HSE06+D3 predicts that CS2 (Cmce) has a cell volume per atom of 29.5 Å³ per atom.
r²SCAN gives TiNbVBi (I4/mmm) (biaxial ε∥ = +1%, (100) plane) a cell volume per atom of 18.4 Å³ per atom.
DFT-LDA gives Mo6GaGe (Pm-3) a cell volume per atom of 14.5 Å³ per atom.
DFT-LDA gives ordered In0.2Al0.8N (R-3m) (at 12 GPa) a cell volume per atom of 8.6 Å³ per atom.
HSE gives MoPt5 (P-62m) a cell volume per atom of 15.1 Å³ per atom.
PET-MAD-S 1.6 (machine-learned potential) predicts that ordered Mg0.5Cd0.5Te0.5S0.5 (Pm) has a cell volume per atom of 29.4 Å³ per atom.
r²SCAN gives AgAuAl2O4 (P-6m2) (at 10 GPa) a cell volume per atom of 10.5 Å³ per atom.
GGA-PBEsol predicts that Cs2CuPbF6 (Fm-3m) has a cell volume per atom of 17.7 Å³ per atom.
GGA-PBEsol gives ordered Ba0.25Sr0.75S (P4/mmm) (at 2 GPa) a cell volume per atom of 27.0 Å³ per atom.
HSE gives CuAg2In (I4/mmm) a cell volume per atom of 17.3 Å³ per atom.
GGA-PBEsol gives TiV2Mo9 (Immm) a cell volume per atom of 14.9 Å³ per atom.
HSE predicts that BiInO3 (Pnma) has a cell volume per atom of 13.7 Å³ per atom. In the lab, it shows a volume of 13.99 Å³/atom (diffraction).
EAM (force field) predicts that CoCuPd8 (Cmmm) (at 9 GPa) has a cell volume per atom of 13.5 Å³ per atom.
PET-MAD-S 1.6 (machine-learned potential) predicts that Sr2BeAs2 (Cmc21) has a cell volume per atom of 26.7 Å³ per atom.
LDA+U gives EuAg2GaGe (I4mm) a cell volume per atom of 19.8 Å³ per atom.
AM05 gives CaMg3Rh4N4 (I-42m) a cell volume per atom of 13.9 Å³ per atom.